[r²SCAN] La4YSc (Cmmm): rigidity modulus = 18.9 GPa, Young's modulus = 46.3 GPa, Poisson ratio (ν) = 0.23, calculated density = 5.43 g cm⁻³, B = 28.2 GPa, A^U = 1.4
[r²SCAN] orthorhombic Mn5Ga intermetallic (#65): rigidity modulus = 54.5 GPa, Young's modulus = 134 GPa, Poisson ratio (ν) = 0.23, calculated density = 6.51 g cm⁻³, B = 83.1 GPa, A^U = 1.6
[r²SCAN] monoclinic As2BaO8Si (#12): rigidity modulus = 52.9 GPa, Young's modulus = 129 GPa, Poisson ratio (ν) = 0.22, calculated density = 4.58 g cm⁻³, B = 65.9 GPa, A^U = 0.85
[r²SCAN] tetragonal AsCuOPd (#129): rigidity modulus = 18.2 GPa, Young's modulus = 50.6 GPa, Poisson ratio (ν) = 0.39, calculated density = 6.52 g cm⁻³, B = 68.7 GPa, A^U = 4.4
[r²SCAN+rVV10] orthorhombic ordered Sn0.5Ge0.5Se (#26): rigidity modulus = 20.6 GPa, Young's modulus = 50.4 GPa, Poisson ratio (ν) = 0.22, calculated density = 5.73 g cm⁻³, B = 28.2 GPa, A^U = 1.4
[r²SCAN] eitelite C2MgNa2O6: rigidity modulus = 41.5 GPa, Young's modulus = 105 GPa, Poisson ratio (ν) = 0.27, calculated density = 2.77 g cm⁻³, B = 73.1 GPa, A^U = 1.9; vs lab value: density 2.737 g/cm³ (eitelite), bulk modulus 68.6 GPa (single crystal, synchrotron single-crystal XRD in a diamond-anvil cell)
[r²SCAN] tetragonal copper indium phosphide Cu5InP (#123): rigidity modulus = 46.4 GPa, Young's modulus = 124 GPa, Poisson ratio (ν) = 0.34, calculated density = 8.04 g cm⁻³, B = 128 GPa, A^U = 0.09
[r²SCAN] monoclinic CNTi4 (#14): rigidity modulus = 127 GPa, Young's modulus = 316 GPa, Poisson ratio (ν) = 0.24, calculated density = 4.74 g cm⁻³, B = 204 GPa, A^U = 0.26
[r²SCAN] tetragonal Hf2TaZn intermetallic (#123): rigidity modulus = 43.4 GPa, Young's modulus = 117 GPa, Poisson ratio (ν) = 0.35, calculated density = 13.1 g cm⁻³, B = 132 GPa, A^U = 5.3
[r²SCAN] rhombohedral Cu4GeP10 (#160): rigidity modulus = 55.5 GPa, Young's modulus = 125 GPa, Poisson ratio (ν) = 0.13, calculated density = 3.91 g cm⁻³, B = 56.6 GPa, A^U = 0.50
[r²SCAN+rVV10] cubic barium calcium gold antimonide BaCaAuSb (#216): rigidity modulus = 14.2 GPa, Young's modulus = 38.3 GPa, Poisson ratio (ν) = 0.35, calculated density = 6.79 g cm⁻³, B = 42.4 GPa, A^U = 2.7
[r²SCAN] tetragonal HfPd4Pt4 intermetallic (#139): rigidity modulus = 69.6 GPa, Young's modulus = 189 GPa, Poisson ratio (ν) = 0.36, calculated density = 16.5 g cm⁻³, B = 218 GPa, A^U = 0.87
[r²SCAN] rhombohedral Hf6NO (#148): rigidity modulus = 88.9 GPa, Young's modulus = 225 GPa, Poisson ratio (ν) = 0.26, calculated density = 13.2 g cm⁻³, B = 159 GPa, A^U = 0.15
[r²SCAN] La2Ru5B4 (Fmmm): rigidity modulus = 70.6 GPa, Young's modulus = 187 GPa, Poisson ratio (ν) = 0.33, calculated density = 8.68 g cm⁻³, B = 179 GPa, A^U = 0.30
[r²SCAN] tetragonal scandium rhodium silicide Sc5Rh4Si10 (#127): rigidity modulus = 63.5 GPa, Young's modulus = 165 GPa, Poisson ratio (ν) = 0.30, calculated density = 4.95 g cm⁻³, B = 139 GPa, A^U = 0.46
[r²SCAN+rVV10] monoclinic rhodium vanadium selenide RhVSe4 (#8): rigidity modulus = 24.3 GPa, Young's modulus = 61.8 GPa, Poisson ratio (ν) = 0.27, calculated density = 6.42 g cm⁻³, B = 33.4 GPa, A^U = 4.6
[r²SCAN] trigonal zinc beryllium sulfide ZnBeS2 (#156): rigidity modulus = 46.4 GPa, Young's modulus = 118 GPa, Poisson ratio (ν) = 0.27, calculated density = 3.38 g cm⁻³, B = 84.9 GPa, A^U = 0.26
[r²SCAN] orthorhombic zirconium tantalum phosphide ZrTaP (#62): rigidity modulus = 110 GPa, Young's modulus = 276 GPa, Poisson ratio (ν) = 0.26, calculated density = 9.90 g cm⁻³, B = 190 GPa, A^U = 0.36
[r²SCAN] tetragonal zirconium titanium palladium oxide ZrTi2PdO (#140): rigidity modulus = 63.4 GPa, Young's modulus = 169 GPa, Poisson ratio (ν) = 0.34, calculated density = 6.98 g cm⁻³, B = 172 GPa, A^U = 0.48
[r²SCAN+rVV10] TiTaSe4 (P2/m): rigidity modulus = 21.8 GPa, Young's modulus = 55.1 GPa, Poisson ratio (ν) = 0.27, calculated density = 6.65 g cm⁻³, B = 32.9 GPa, A^U = 7.2
[r²SCAN+rVV10] Ba2HOBr (P3m1): rigidity modulus = 17.9 GPa, Young's modulus = 46.6 GPa, Poisson ratio (ν) = 0.30, calculated density = 4.76 g cm⁻³, B = 38.9 GPa, A^U = 0.67
[r²SCAN+rVV10] rhombohedral Sb3SnTe4Y8 (#166): rigidity modulus = 39.0 GPa, Young's modulus = 97.4 GPa, Poisson ratio (ν) = 0.25, calculated density = 6.02 g cm⁻³, B = 64.4 GPa, A^U = 1.3
[r²SCAN+U] monoclinic strontium nickel ruthenium oxide SrNiRuO6 (#5): rigidity modulus = 39.4 GPa, Young's modulus = 105 GPa, Poisson ratio (ν) = 0.34, calculated density = 4.90 g cm⁻³, B = 100 GPa, A^U = 2.1
[r²SCAN] rhombohedral O12S3Y2 (#167): rigidity modulus = 18.5 GPa, Young's modulus = 49.4 GPa, Poisson ratio (ν) = 0.33, calculated density = 2.66 g cm⁻³, B = 38.0 GPa, A^U = 2.6; vs lab value: O12S3Y2 (phase not stated): density 2.606 g/cm³